monoclinic NiAl₂ in #11, (010) slab, 5.6 Å film by GGA-PBE -> average nearest-neighbor distance ⟨d_NN⟩ 2.376 angstrom, distance between the top and bottom atomic planes of the slab 4.274 angstrom, closest atom–atom distance 2.340 angstrom
monoclinic BiSbSeTe₂ in #12, two-dimensional (2D) nanosheet, 1 layer by PBE+D3 -> VBM depth below vacuum 5.04 eV
orthorhombic CGeSi₄ in #44, (010) slab, 7.2 Å film by rev-vdW-DF2 -> calculated E_g 0.00 eV
orthorhombic PdNiSi₂ in #26, neutral Pd_Ni, 32-atom cell, from the pure elements by r2SCAN meta-GGA (remark: doubtful: it includes the strain energy of another functional's geometry) -> formation energy -0.05 eV
Ta2NbAl9 in C2/m, (100) surface, 12.7 Å film by DFT-LDA -> density of electronic states g(E) within roughly 0.2 eV on either side of the Fermi level 0.581 states/eV per atom
InGaAl2P4 in Cm by GGA-PBE -> cell parameter a 13.18 angstrom, b-axis lattice constant 3.967 angstrom, lattice constant c 6.877 angstrom, ρ 3.400 g/cm^3, average nearest-neighbor distance ⟨d_NN⟩ 2.397 angstrom, lattice angle β of the conventional cell 100.0 °
hafnium diselenide, two-dimensional (2D) nanosheet by HSE03 -> VBM depth below vacuum 5.99 eV
tetragonal tantalum carbide in #139, N_C, under -2% of biaxial strain in the (001) plane, 1 in 16 by GGA-PBE -> cell parameter a 3.103 angstrom, lattice constant c 4.503 angstrom, average of the 6 shortest interatomic distances from the doping site 2.273 angstrom, relative change in mean atomic volume -0.028 %
tetragonal HfNbCN in #123 by LDA (VWN) -> density of electronic states g(E) within roughly 0.2 eV on either side of the Fermi level 0.365 states/eV per atom, Fermi velocity averaged over the Fermi surface 7.748 10⁵ m/s
trigonal CaMg₂Sb₂ in #164, (10-11) slab, 10.6 Å film by rSCAN -> VBM depth below vacuum 5.18 eV
trigonal ordered Mg₀.₅Zn₀.₅O in #156, neutral v_Zn (site 2 of 2), 32-atom cell by GGA-PBEsol (remark: doubtful: the moment doesn't fit the electron count, so bands are partly filled on this k-mesh) -> total spin moment per cell 1.764 μB, maximum local spin moment 0.340 μB
delta′-dititanium nitride, C_N, 1 in 10 by MACE-MPA-0 (machine-learned potential) -> substitution energy 2.07 eV
trigonal TiMo₂WFe₈ in #156 by PET-OMat-S (machine-learned potential) -> cell volume per atom 12.3 A^3/atom
monoclinic InGaAl₂N₄ in #6 by GGA-PBEsol -> mean bond length at the Ga site for 4-fold coordination 1.968 angstrom, mean bond length at the In site for 4-fold coordination 2.112 angstrom
Y2Sc3N5 in I4/mmm, (110) surface, 9.3 Å film by GGA-PBEsol -> average nearest-neighbor distance ⟨d_NN⟩ 2.220 angstrom, distance between the top and bottom atomic planes of the slab 7.181 angstrom, closest atom–atom distance 2.145 angstrom
rhombohedral yttrium orthoaluminate in #155, N_O (next to 2 Al and 2 Y), 16.7% N by r2SCAN meta-GGA -> total spin moment per cell 1 μB
rhombohedral CsRbSBr₃I₃ in #160 by GGA-PBEsol -> cell volume per atom 35.4 A^3/atom
NiCuAl in I4mm by MACE-MPA-0 (machine-learned potential) -> G_VRH 37.60 GPa, Hill Young's modulus E_H 103.8 GPa, C11 149.1 GPa, C12 147.1 GPa, C13 128.9 GPa, C33 203.2 GPa
orthorhombic In₂GaP₃ in #44, (010) slab, 6.1 Å film by DFT-LDA -> calculated min. direct gap 0.894 eV
orthorhombic ordered Hf₀.₂₅Ti₀.₇₅O₂ in #21, F_O (site 1 of 3), 1 in 24 by GGA-PBEsol -> cell parameter a 5.441 angstrom, b-axis lattice constant 9.747 angstrom, lattice constant c 5.451 angstrom, average of the 3 shortest interatomic distances from the doping site 2.169 angstrom, relative change in mean atomic volume 0.569 %
trigonal CoIr₂ in #164, (0001) slab, 6.4 Å film by RPBE (remark: doubtful) -> net magnetic moment μ 0.86 μ_B/atom
tetragonal YPbPS in #123, (110) slab, 11.5 Å film by GGA-PBE (remark: doubtful) -> density of electronic states g(E) within roughly 0.2 eV on either side of the Fermi level 0.092 states/eV per atom
monoclinic SnGeS₂Se₂ in #12, two-dimensional (2D) nanosheet, 2 layers by DFT-LDA -> VBM depth below vacuum 5.87 eV
orthorhombic palladium disulfide by rev-vdW-DF2 -> density of electronic states g(E) within roughly 0.4 eV on either side of the Fermi level 0.158 states/eV per atom
orthorhombic barium digermanide in #70 by GGA-PBEsol -> density of electronic states g(E) within roughly 0.4 eV on either side of the Fermi level 0.366 states/eV per atom
rhombohedral ordered Al₀.₅In₁.₅O₃ in #146 by GGA-PBE -> K_0 163 GPa
GeBi₂Te₄, neutral Te_Bi in a sheet, under +1% of biaxial strain in its plane, 28-atom cell by GGA-PBEsol (remark: doubtful: the moment doesn't fit the electron count, so bands are partly filled on this k-mesh) -> total spin moment per cell 0.556 μB, maximum local spin moment 0.134 μB
rhombohedral ordered Hg₀.₈Zn₀.₂S in #160, (11-20) slab, 4.2 Å film by DFT-LDA -> calculated min. direct gap 1.427 eV
trigonal InPb₃Al₈ in #164 by DFT-LDA -> cell volume per atom 20.6 A^3/atom
α-vanadium pentoxide by GGA-PBEsol -> cell volume per atom 12.6 A^3/atom [lab value: volume = 12.65 Å³/atom (diffraction)]
Ti3Mo3Ga4 in Amm2 by PET-OMAD-S (machine-learned potential) -> G_VRH 98.18 GPa, Hill Young's modulus E_H 245.9 GPa
orthorhombic NbWMo₂S₈ in #25, neutral Hᵢ, 24-atom cell by r²SCAN+D3(BJ) -> density of electronic states g(E) within roughly 0.4 eV on either side of the Fermi level 0.183 states/eV per atom